Q: What does PET-MAD-S 1.6 (machine-learned potential) give for trigonal HgSiBi$_2$ [#156]?
A: The formation energy is 0.34 eV per atom.

Task: estimate the MS2 result for monoclinic In$_8$P$_7$As [#8] (remark: doubtful: it includes the strain energy of another functional's geometry).
Answer: formation energy -0.24 eV per atom

Q: What does PBE give for cubic GeCO$_4$ [#216]?
A: The static dielectric constant is 7.2.

Q: What does SevenNet-0 (machine-learned potential) give for rhombohedral TaNb$_4$N$_5$ [#166]?
A: The elastic constant C44 is 66.84 GPa, the Poisson's ratio (Hill average) is 0.413, the longitudinal speed of sound in a polycrystal is 5.565 km/s, the transverse speed of sound in a polycrystal is 2.141 km/s and the elastic Debye temperature is 323.6 K.

Task: estimate the PBE+D3(BJ) result for 3R-InSe (under 4.5 GPa) (remark: without LO-TO splitting).
Answer: highest zone-center phonon frequency 242 cm⁻¹
Experimentally, InSe (gamma (layered), R3m) at ambient pressure has a highest zone-centre phonon of 227 cm⁻¹ (Raman).

Task: estimate the MACE-MPA-0 (machine-learned potential) result for trigonal Pt$_3$In$_5$Al [#156].
Answer: formation energy -0.53 eV per atom

Q: What does PBEsol give for orthorhombic CaHgF$_4$ [#65]?
A: The density is 5.385 g/cm³, the mean distance to the nearest neighbour is 2.258 Å, the lattice constant a is 7.296 Å, the lattice constant b is 7.396 Å, the lattice constant c is 3.620 Å and the mean distance from the Hg site to its 6 nearest neighbours is 2.309 Å.

Q: What does LDA+SOC give for ZrN [P63/mmc]?
A: The density of states within about 0.2 eV of the Fermi level is 0.263 states/eV per atom.

Task: estimate the optB88-vdW result for TiSSe [P-6m2].
Answer: volume 21.0 Å³ per atom

Task: estimate the r2SCAN result for tetragonal Pb$_2$HgSn$_2$Te$_5$ [#99] ((001) in-plane biaxial strain of -1%) (remark: doubtful: the k-mesh, or the interpolation on it, may be too coarse).
Answer: density of states within about 0.2 eV of the Fermi level 0.253 states/eV per atom, energy relative to the unstrained cell 2.366 meV/atom and mean in-plane stress, positive in tension -1.211 GPa

Q: What does PBE+D3(BJ) give for HgPbS2 [P4/mmm] (remark: doubtful: it includes the strain energy of another functional's geometry)?
A: The formation energy is -0.38 eV per atom.

Task: estimate the EAM (force field) result for orthorhombic TaW [#65].
Answer: volume 16.8 Å³ per atom

Task: estimate the PET-OMat-S (machine-learned potential) result for cubic NaLiMn$_4$S$_8$ [#216] ((110) in-plane biaxial strain of +1%, no out-of-plane cell relaxation).
Answer: energy relative to the unstrained cell 0.803 meV/atom and mean in-plane stress, positive in tension 0.728 GPa

Q: What does r2SCAN give for Ta3C2Si [P63/mmc]?
A: The lattice constant a is 3.160 Å, the lattice constant c is 17.75 Å, the density is 12.87 g/cm³, the mean distance to the nearest neighbour is 2.279 Å, the shortest distance from C to its first shell of neighbours is 2.198 Å and the longest distance from C to its first shell of neighbours is 2.236 Å.

Task: estimate the PBEsol result for Mo3CrN4 [P-3m1] (+1.6% uniaxial strain along [1-100]).
Answer: mean transverse strain -0.374 %

Task: estimate the PET-OMAD-S (machine-learned potential) result for monoclinic In$_3$Al$_3$P$_4$As$_2$ [#8].
Answer: lowest optical phonon at the zone centre (negative if imaginary) 56.74 cm⁻¹